{"compound": "Cl5Cs2OTa", "space_group": "No. 107", "method": "DFT (LDA)", "remark": "doubtful", "effective mass of electrons [m_0]": 1.15}
{"compound": "BiF6NiRb", "space_group": "No. 143", "method": "DFT-HSE06", "E_form [eV per atom]": -2.5}
{"compound": "ZrPt", "space_group": "Pmma", "method": "PET-OMat-S (machine-learned potential)", "E_form [eV per atom]": -1.0, "experimental value": "ZrPt (Cmcm): formation enthalpy -190 kJ/mol"}
{"compound": "AsAuSr2", "space_group": "No. 160", "method": "DFT (LDA)", "energy per atom referenced to the Fm-3m structure [meV/atom]": 159.1, "G_H [GPa]": 16.39, "aggregate Young's modulus Y (VRH) [GPa]": 43.40, "Voigt-Reuss-Hill Poisson ratio ν_VRH": 0.324, "longitudinal sound velocity v_l (polycrystalline) [km/s]": 3.182, "transverse wave speed c_T in a polycrystalline solid [km/s]": 1.623}
{"compound": "Au3Ti2", "space_group": "No. 129", "method": "DFT-PBEsol", "elastic stiffness c13 [GPa]": 132.5, "elastic stiffness c33 [GPa]": 273.0, "elastic stiffness c44 [GPa]": 87.47, "maximum spin magnetic moment on a single atom [μB]": 0.235, "Voigt-Reuss-Hill Poisson ratio ν_VRH": 0.347}
{"compound": "Ge7SiSn4", "space_group": "No. 156", "system": "-1% biaxial strain in the (0001) plane", "method": "GFN1-xTB (tight binding)", "atomic volume [Å³/atom]": 26}
{"compound": "Be4Cd2S5Se", "space_group": "No. 160", "method": "PBE0", "calculated E_gap [eV]": 3.6}
{"compound": "Hg2MgTe4Zn", "space_group": "No. 115", "method": "MS-B86bl", "calculated E_gap [eV]": 0.5}
{"compound": "AtBiS", "space_group": "No. 11", "method": "rVV10", "G_H [GPa]": 6.49, "aggregate Young's modulus Y (VRH) [GPa]": 17.43, "Voigt-Reuss-Hill Poisson ratio ν_VRH": 0.344, "longitudinal sound velocity v_l (polycrystalline) [km/s]": 1.998, "transverse wave speed c_T in a polycrystalline solid [km/s]": 0.975}
{"compound": "tI16-B2CO", "system": "at 5 GPa", "method": "DFT (LDA)", "calculated min. direct gap [eV]": 3.745}
{"compound": "α′-Ag3In", "method": "DFT-r2SCAN", "a-axis length [angstrom]": 4.188, "crystallographic density D_x [g/cc]": 9.912, "mean nearest-neighbor separation [angstrom]": 2.961, "average distance between Ag and its 12 nearest neighbours [angstrom]": 2.961, "experimental value": "a = 4.144 Å (diffraction)"}
{"compound": "MnNiPdS6", "space_group": "No. 149", "method": "MS2", "remark": "not the ground state", "total magnetic moment per atom [μB/atom]": 0.3}
{"compound": "FeSbV", "space_group": "No. 194", "system": "-3% uniaxial strain along [1-100]", "method": "WC", "remark": "doubtful", "total magnetic moment per atom [μB/atom]": 0.0}
{"compound": "MgSe2Sn", "space_group": "No. 164", "method": "PET-OMAD-S (machine-learned potential)", "E_form [eV per atom]": -0.8}
{"compound": "KP2Ta", "space_group": "No. 122", "method": "DFT-PBEsol", "calculated E_gap [eV]": 0.7}
{"compound": "Al6Lu2Pd", "space_group": "No. 164", "method": "PET-MAD-S 1.6 (machine-learned potential)", "atomic volume [Å³/atom]": 18}
{"compound": "GeMgRb2Te4", "space_group": "No. 121", "system": "-1.6% biaxial strain in the (100) plane", "method": "DFT-PBEsol", "remark": "without LO-TO splitting", "highest-frequency Γ mode without LO–TO splitting [1/cm]": 267}
{"compound": "AlBiFeLaO6", "space_group": "No. 146", "method": "MACE-MPA-0 (machine-learned potential)", "remark": "not the ground state", "atomic volume [Å³/atom]": 12}
{"compound": "AuSnSb2", "space_group": "Cmmm", "method": "DFT-PBEsol", "remark": "without LO-TO splitting", "highest-frequency Γ mode without LO–TO splitting [1/cm]": 141}
{"compound": "AgF6Te", "space_group": "No. 225", "method": "HISS", "atomic volume [Å³/atom]": 21}
{"compound": "Nb2S8WZr", "space_group": "No. 156", "method": "r2SCAN+D3(BJ)", "atomic volume [Å³/atom]": 20}
{"compound": "AgAlSe2", "space_group": "P42/m", "method": "PET-OMAD-S (machine-learned potential)", "atomic volume [Å³/atom]": 28, "experimental value": "AgAlSe2 (I-42d): volume 23.83 Å³/atom (diffraction)"}
{"compound": "Ir2CoNi", "space_group": "C2/m", "method": "DFT-r2SCAN", "smallest first-neighbour distance of iridium [angstrom]": 2.584, "maximum first-shell bond length around iridium [angstrom]": 2.668}
{"compound": "Sc4Sb2AsTe", "space_group": "Cmmm", "system": "on the lattice of Sc4Bi2AsTe", "method": "DFT-PBEsol", "min. optical phonon freq. at Γ (imag. as negative) [1/cm]": 71.92}